- indium gallium phosphide InGaP2 (space group P3m1, No. 156), +4.5% (0001) biaxial strain: GW (G0W0 from PBE) calculated band gap 0.63 eV [measured: unstrained InGaP2 (phase not stated): band gap 1.8 eV]
- W3MoSe7Te (space group Cm, No. 8), shear strain of +1.12% between the [001] and [010] directions: rVV10 hole eff. mass (directional harmonic avg.) 0.991 m0, ΔE vs. the undeformed cell 0.549 meV/atom, shear stress 0.713 GPa
- w-aluminum nitride: DFT (r2SCAN) bulk modulus 212 GPa [measured: bulk modulus 210 GPa (wurtzite, 300 K)]
- purple gold (Al2Au): PET-OMAD-S (machine-learned potential) (remark: without LO-TO splitting) highest-frequency Γ mode without LO–TO splitting 260 1/cm
- hafnium molybdenum cobalt silicide HfMoCo2Si2 (space group Pmc21, No. 26): DFT (r2SCAN) mean density of states in a window of roughly ±0.4 eV centred on EF 0.512 states/eV per atom
- indium gallium sulfide InGaS2, isolated sheet, constrained to the InGaSe2 lattice: PW91 average electron effective mass 0.20 m0
- Li8S3O (space group Pm-3m, No. 221), +1.5% (001) biaxial strain: PBE0@PBE calculated band gap 4.66 eV
- Cd4STe3 (space group Pmm2, No. 25): SevenNet-l3i5 (machine-learned potential) bulk modulus 37 GPa
- wurtzite boron phosphide: HSE06+D3(BJ) calculated band gap 1.70 eV [measured: BP (F-43m): band gap 2.0 eV (300 K)]
- SnBiSbTe4, isolated sheet, +3% in-plane uniaxial strain perpendicular to the shortest lattice vector: DFT (PBEsol) ionization energy 5.15 eV
- Ge3Si (space group P-6m2, No. 187), under uniaxial strain of +1% in the [0001] direction: DFT (LDA) (remark: doubtful: the gap is so narrow that the bands may be crossed or inverted) calculated lowest direct band-gap energy E_dir 0.117 eV
- wurtzite indium antimonide: PET-OMAD-S+D3(BJ) (machine-learned potential) average volume per atom 33.3 Å3/atom [measured: InSb (F-43m): volume 33.98 Å³/atom (diffraction)]